When AgHg2GaS4 (Pmn21) is calculated with PET-OMAD-S (machine-learned potential) (remark: without LO-TO splitting), the ω_max(Γ) is 337 cm^-1.
We ran DFT-LDA on cubic Laves phase Au2Pb (under biaxial strain of +2.4% in the (110) plane) (remark: without LO-TO splitting) and found that its ω_max(Γ) is 201 cm^-1.
When ScGaN2O8 (P-4) is calculated with revPBE (remark: without LO-TO splitting), the ω_max(Γ) is 968 cm^-1.
We ran MACE-MPA-0 (machine-learned potential) on BiSbO2S2 (Cmmm) (remark: without LO-TO splitting) and found that its ω_max(Γ) is 494 cm^-1.
We ran DFT (PBEsol) on HfWN2 (P3m1) (remark: without LO-TO splitting) and found that its ω_max(Γ) is 680 cm^-1.
When KScTi2O6 (I-42m) is calculated with MACE-MPA-0 (machine-learned potential) (remark: without LO-TO splitting), the ω_max(Γ) is 774 cm^-1.
When calcite-type AlBO3 (R-3c) is calculated with r2SCAN meta-GGA (remark: without LO-TO splitting), the ω_max(Γ) is 1266 cm^-1.
When unstrained MgH2O2 (brucite, P-3m1) is measured, the highest zone-centre phonon is 3697 cm⁻¹ (powder, FTIR). We ran PBE+D3(BJ) on brucite MgH2O2 (sheared by +6.75% between the [0001] and [1-100] axes) (remark: without LO-TO splitting) and found that its ω_max(Γ) is 3748 cm^-1.
We ran PET-MAD-S 1.6 (machine-learned potential) on OsRuAs4 (P2/m) (under uniaxial strain of +1.5% in the [001] direction, other dimensions fixed) (remark: without LO-TO splitting) and found that its ω_max(Γ) is 307 cm^-1.
We ran PET-MAD-S 1.6 (machine-learned potential) on TaMo5N6 (C2/m) (remark: without LO-TO splitting) and found that its ω_max(Γ) is 539 cm^-1.
We ran DFT (PBE) on GeSiO4 (Cmmm) (+2.4% uniaxial strain along [100], other dimensions held) (remark: without LO-TO splitting) and found that its ω_max(Γ) is 827 cm^-1.
We ran PET-OMAD-S (machine-learned potential) on YScAlN3 (Imm2) (remark: without LO-TO splitting) and found that its ω_max(Γ) is 602 cm^-1.
We ran MACE-MPA-0 (machine-learned potential) on Mg2AsCl (R3m) (remark: doubtful: it relaxed to a cell whose proportions differ from the given one's by over 8%; without LO-TO splitting) and found that its ω_max(Γ) is 341 cm^-1.
We ran PET-MAD-S 1.6+D3(BJ) (machine-learned potential) on SnZn4S3Se2 (R3m) (remark: without LO-TO splitting) and found that its ω_max(Γ) is 335 cm^-1.
We ran DFT-LDA on SrAu5 (P6/mmm) (uniaxially strained by +0.75% along [0001]) (remark: without LO-TO splitting) and found that its ω_max(Γ) is 208 cm^-1.
We ran PBE+D3(BJ) on ordered In0.5Ga0.5S (P-6m2) (remark: without LO-TO splitting) and found that its ω_max(Γ) is 332 cm^-1.
When ordered Sn0.125Si0.375Ge0.5 (P-43m) is calculated with DFT-LDA (remark: without LO-TO splitting), the ω_max(Γ) is 393 cm^-1.
We ran r2SCAN meta-GGA on Al2NP (P3m1) (+1% biaxial strain in the (0001) plane) (remark: without LO-TO splitting) and found that its ω_max(Γ) is 664 cm^-1.
When CdHg2SeTe2 (P3m1) is calculated with PET-MAD-S 1.6 (machine-learned potential) (remark: without LO-TO splitting), the ω_max(Γ) is 165 cm^-1.
When InAlO3 (Cm) is calculated with MACE-MPA-0 (machine-learned potential) (remark: without LO-TO splitting), the ω_max(Γ) is 691 cm^-1.
When AgO (P42/mmc) ((001) in-plane biaxial strain of +1.6%, no out-of-plane cell relaxation) is calculated with PET-OMAD-S (machine-learned potential) (remark: without LO-TO splitting), the ω_max(Γ) is 458 cm^-1.
Experiment gives GaSb (F-43m) a highest zone-centre phonon of 225.6 cm⁻¹ (zinc blende, Raman scattering). When zinc-blende GaSb (F-43m) is calculated with revPBE (remark: without LO-TO splitting), the ω_max(Γ) is 208 cm^-1.
When ordered Sn0.25Si0.75 (Fmm2) ((010) in-plane biaxial strain of +1.5%, no out-of-plane cell relaxation) is calculated with SevenNet-l3i5 (machine-learned potential) (remark: without LO-TO splitting), the ω_max(Γ) is 406 cm^-1.
We ran DFT (PBE) on TlNaTiF6 (F-43m) (on the lattice of KNaTiF6) (remark: without LO-TO splitting) and found that its ω_max(Γ) is 587 cm^-1.